Simulation summary

[PET-OMat-S (machine-learned potential)] trigonal RuCoPbO6 (P312): volume = 13 Å³ per atom
[DFT (LDA)] hexagonal Hg3S2Se (P63mc), under biaxial strain of +3% in the (0001) plane: volume = 27 Å³ per atom
[r2SCAN+rVV10] hexagonal TiNb2 (P63/mmc): volume = 18 Å³ per atom
[DFT-r2SCAN] Ag5Si (P-62m): volume = 17 Å³ per atom
[DFT-HSE06] tetragonal MgAl2Se2S2 (P-4): volume = 24 Å³ per atom
[rVV10] monoclinic SnHfSSe3 (Pm): volume = 26 Å³ per atom
[DFT-PBEsol] cubic PbHfO3: volume = 14 Å³ per atom [measured: PbHfO3 (Pbam): volume 13.97 Å³/atom (diffraction)]
[PET-OMAD-S (machine-learned potential)] orthorhombic LaTiO3: volume = 12 Å³ per atom [measured: volume 12.52 Å³/atom (diffraction)]
[r2SCAN+SOC] tetragonal In2GaBSb4 (I-42m): volume = 29 Å³ per atom
[DFT-r2SCAN] cubic V (Im-3m): volume = 13 Å³ per atom [measured: volume 13.82 Å³/atom (diffraction)]
[DFT-r2SCAN] orthorhombic ordered Cd0.75Hg0.25S (Pmm2): volume = 26 Å³ per atom
[DFT-PBEsol] orthorhombic Ta2Ir5Co (Amm2), under biaxial strain of -1% in the (001) plane: volume = 14 Å³ per atom
[DFT-r2SCAN] YReNi4 (F-43m): volume = 14 Å³ per atom
[DFT-HSE06] tetragonal TaSbRh6 (P4/mmm): volume = 15 Å³ per atom
[r2SCAN+D3(BJ)-ATM] tetragonal Ti8AgPdZn2 (I4/mmm), -0.5% uniaxial strain parallel to [001]: volume = 16 Å³ per atom
[DFT-PBEsol] tetragonal ordered RhPdSb0.5As0.5 (P4mm), +2% uniaxial strain parallel to [110]: volume = 16 Å³ per atom